## CaRu$_3$SnGe (#187)
HSE results
remark: doubtful
formation energy per atom: -0.19 eV per atom

## CaF2-type CoSi$_2$, biaxial ε$_∥$ = +1%, (110) plane
GGA-PBEsol results
mean atomic volume: 12.6 Å3/atom
measured: unstrained CoSi2 (Fm-3m): volume 12.87 Å³/atom (diffraction)

## NaAsS$_2$ (#9)
r²SCAN results
static dielectric constant ε$_0$: 7.9

## TiCuAl$_4$ (#139)
PET-MAD-S 1.6 (machine-learned potential) results
mean atomic volume: 18.4 Å3/atom

## KSr$_2$InBr$_6$ (#146)
GGA-PBEsol results
bulk modulus B$_0$: 18 GPa

## SrNiSiN (P4/nmm)
GGA-PBEsol results
bulk modulus B$_0$: 112 GPa

## ThCdNAs (#166), [11$\bar{2}$0] axis strained uniaxially by -1.5%
revPBE0+SOC results
mean atomic volume: 20.9 Å3/atom

## paramontroseite VO2 (Pnma), +1.8% shear strain between [001] and [100]
r²SCAN results
N(E) within ~0.4 eV of E$_F$: 0.415 states/eV per atom
spin polarisation in the vicinity of the Fermi level: 99.93 %
largest on-site spin moment: 0.922 μB
E(ε) − E(0): 0.529 meV per atom
shear stress τ: 0.899 GPa

## pseudocubic Si$_3$P$_4$ (#215)
MACE-MPA-0+D3(BJ) (machine-learned potential) results
polycrystalline longitudinal sound velocity: 7.371 km s⁻¹
speed of sound (shear waves, polycrystal): 3.930 km s⁻¹
Debye temperature Θ$_D$ from the average sound velocity: 497.1 K

## CuO (#216), [110] axis strained uniaxially by -1.2%
MACE-MPA-0 (machine-learned potential) results
remark: without LO-TO splitting
highest-frequency Γ mode without LO–TO splitting: 304 cm^-1
measured: unstrained CuO (monoclinic (tenorite), C2/c): highest zone-centre phonon 625 cm⁻¹ (powder, 300 K, Raman spectroscopy)

## Ba2HfZrP4 (P2/m)
BLYP results
formation energy per atom: -1.27 eV per atom

## YAgS$_2$ (#10)
LDA results
formation energy per atom: -1.48 eV per atom